Computed values

HSE gives IrBaGe [P4/nmm] ((001) in-plane biaxial strain of +1.5%) (remark: doubtful: it relaxed to a cell whose proportions differ from the given one's by over 8%) a DOS within ~0.2 eV of EF of 0.602 states/eV per atom, an energy relative to the unstrained structure of 5.802 meV atom⁻¹ and a mean in-plane stress σ∥ (positive = tensile) of 2.014 GPa.

r²SCAN gives LaRbSSe [R3m] a directionally averaged hole effective mass (harmonic mean) of 0.795 mₑ.

HISS predicts that Sr3AsBr3 [Pm-3m] (keeping the Sr3SbBr3 lattice) has a calculated band gap Eg of 2.59 eV.

GGA-PBEsol predicts that chalcopyrite SnZnP2 (+3% [110] uniaxial strain, lateral dimensions fixed) has an energy relative to the unstrained structure of 8.041 meV atom⁻¹ and a uniaxial tensile stress (negative in compression) of 3.754 GPa.

HSE06+D3(BJ) predicts that VS2 [R-3m] ((0001) in-plane biaxial strain of +1.6%, no out-of-plane cell relaxation) has a total magnetic moment per atom of 0.33 μB/atom.

r²SCAN predicts that Ba4SeTe3 [Pmmm] ((001) in-plane biaxial strain of -0.8%) has a volume per atom of 41.8 Å³/atom.

GFN1-xTB (tight binding) predicts that GaAs ((110) in-plane biaxial strain of -1%) has an energy relative to the unstrained structure of 1.560 meV atom⁻¹ and a mean in-plane stress σ∥ (positive = tensile) of -1.066 GPa.

PET-OMat-S (machine-learned potential) predicts that Sn2PtFeNb2 [I-42d] ((100) in-plane biaxial strain of -3%) has an energy relative to the unstrained structure of 30.24 meV atom⁻¹ and a mean in-plane stress σ∥ (positive = tensile) of -8.541 GPa.

r2SCAN+rVV10 predicts that Ge3S2Se2Te2 [P3m1] (keeping the Sn3S2Se2Te2 lattice) has an avg. NN distance rNN of 2.656 Å and a mean bond length between the Ge site and its 6 nearest neighbours of 2.683 Å.

rev-vdW-DF2 gives Au4Pd4Ge [I4/mmm] a ΔHf of -0.13 eV/atom.

r²SCAN gives alpha-CdP2 a lowest optical phonon frequency at Γ (imaginary shown as negative) of 57.27 cm⁻¹, a mean phonon thermal conductivity κph at a temperature of 300 K of 9.287 W/mK and an isotropic average of the lattice thermal conductivity tensor at 300 K in the absence of isotopic disorder of 9.475 W/mK. In the lab, CdP2 (P43212) shows a thermal conductivity of 15 W/(m K) (single crystal, 300 K).

GGA-PBEsol predicts that ZnAg3V2 [P4/mmm] (remark: not the ground state; doubtful; without LO-TO splitting) has a top zone-centre optical mode of 236 cm⁻¹.

r²SCAN gives SnGe3 [P-4m2] a ΔHf of 0.05 eV/atom.

GGA-PBEsol predicts that Zn3Au4 [I4/mmm] (remark: without LO-TO splitting) has a top zone-centre optical mode of 172 cm⁻¹.

r²SCAN predicts that In8PAs3Sb4 [R3m] (remark: without LO-TO splitting) has a top zone-centre optical mode of 302 cm⁻¹.

r²SCAN gives cubic perovskite MoBaO3 (uniaxial [111] strain of -3%) a volume per atom of 13.0 Å³/atom.